Computed values

We ran optB88-vdW on rock-salt AgF [Fm-3m] and found that its unit cell dimension a is 4.967 Å. Measurements on it find a = 4.93 Å (NaCl type).

When EuRu4Sb12 [Im-3] is calculated with revPBE+D3 (remark: in its own antiferromagnetic order), the net magnetization is 0.00 Bohr magnetons per atom. Measurements on EuRu4Sb12 (Im-3) find a saturation moment per atom of 0.429 μB (filled skutterudite, single crystal, printed per Eu).

We ran DFT (PBEsol) on Al5Co2 [P6_3/mmc, hexagonal] and found that its longitudinal elastic wave velocity is 7.59 km/s, its shear wave velocity is 4.50 km/s and its T_Debye is 622 K. In experiments on it, the Debye temperature is 601 K (single crystal, calorimetric, relaxation calorimetry).

When h-InYO3 is calculated with DFT (PBE), the ε∞ is 4.47.

When half-Heusler CoTiSb is calculated with r2SCAN0, the elastic stiffness coefficient c33 is 185 GPa, the elastic stiffness coefficient c44 is 71.5 GPa and the elastic stiffness coefficient c66 is 71.5 GPa.

We ran RPA on hexagonal HfB2 (geometry optimized with r2SCAN) and found that its B0 is 262 GPa. In the lab, HfB2 (P6/mmm) shows a bulk modulus of 210 GPa (298 K, derived from measured Young's and shear moduli; common value for TiB2, ZrB2 and HfB2).

When cristobalite-type BPO4 is calculated with HSE06+D3 (remark: of the electrons alone, at long wavelengths), the refr. index is 1.58 and the refractive index anisotropy (Δn) is 0.00664. As measured, BPO4 (I-4) has a refractive index of 1.597 (high-cristobalite type, at 589 nm, mean index) and a size of the birefringence of 0.0052 (at 1014 nm).

When W2YbLiO8 [P2/c, monoclinic] is calculated with r2SCAN+D4 (remark: in its own antiferromagnetic order), the net magnetization is 0.00 Bohr magnetons per atom.